DFT results

| Compound | Space group | System | Theory | Remark | Result | observed |
|---|---|---|---|---|---|---|
| PtNi₅Al₆ intermetallic | P4/mmm, No. 123 | neutral vacant Al site (site 3 of 3), 48-atom supercell, elemental reference states | SevenNet-l3i5 (machine-learned potential) | - | defect formation energy 2.13 eV | - |
| MgLa₂Pt₃Zn₄ intermetallic | C222, No. 21 | Al replacing Zn (site 1 of 3), 1 of 12 replaced | DFT-PBEsol | - | density of states within about 0.4 eV of the Fermi level 0.539 states/eV per atom | - |
| Fe₂Ir₅Ni₂ intermetallic | C2/m, No. 12 | - | DFT (LDA) | not the ground state | net moment 0.59 μB per atom | - |
| GeS₂ (germanium disulphide) | Fdd2, No. 43 | (010) facet, thickness t = 20.7 Å | DFT-PBEsol | - | surface energy 0.26 J/m² | - |
| TaPd₃ intermetallic | P6₃/mmc, No. 194 | - | r2SCAN+SOC | - | energy of formation -0.45 eV per atom | TaPd3 (I4/mmm): formation enthalpy -144.4 kJ/mol (direct synthesis calorimetry at 1473 K) |
| ZrRuNiIn intermetallic | F-43m, No. 216 | (110) facet, thickness t = 6.7 Å | DFT-HSE06 | doubtful: it includes the strain energy of another functional's geometry | surface energy 1.67 J/m² | - |
| magnesium ruthenium cobalt germanide MgRuCoGe | F-43m, No. 216 | - | DFT-r2SCAN | - | density of states within about 0.2 eV of the Fermi level 0.386 states/eV per atom; mean Fermi velocity 5.949 10⁵ m/s | - |
| VPt₁₄Zn intermetallic | P4/mmm, No. 123 | - | DFT-PBEsol | - | density of states within about 0.4 eV of the Fermi level 1.093 states/eV per atom | - |
| CsRbAuP | Amm2 | neutral Au vacancy, 32-atom cell, from the pure elements | PET-OMat-S (machine-learned potential) | - | defect formation energy 1.63 eV | - |
| Pt₁₁In₅ intermetallic | P2/m, No. 10 | neutral vacant Pt site (site 3 of 7), platinum-rich, 32 atoms/cell | DFT-PBEsol | - | defect formation energy 1.16 eV | - |
| MgY2CoO6 | R-3 | (11-20) surface, 10.8 Å film | vdW-DF2 | - | density of states within about 0.2 eV of the Fermi level 0.469 states/eV per atom; spin polarisation near the Fermi level -62.03 %; largest spin moment on one atom 1.935 μB | - |
| Mg₂La₃In₄ intermetallic | C2/m, No. 12 | (010) facet, thickness t = 7.4 Å | SG4 | - | work function 3.48 eV | - |
| Cu₂Ba₃Rb₂Sb₂S₁₀ | P-1, No. 2 | - | r2SCAN+D4 | - | theoretical widest gap near the Fermi level 1.652 eV; theoretical gap between filled and empty levels 1.652 eV | - |
| ZrSe2Br2 | P-1 | - | rVV10 | without LO-TO splitting | top optical phonon 297 cm⁻¹ | - |
| MgPb2SSe2 | Imm2 | (100) surface, 8.1 Å film | DFT-HSE06 | - | theoretical band gap 2.08 eV | - |
| lithium uranium telluride Li₂UTe₃ | C2/m, No. 12 | (010) facet, thickness t = 12.7 Å | DFT-r2SCAN | - | largest spin moment on one atom 2.319 μB | - |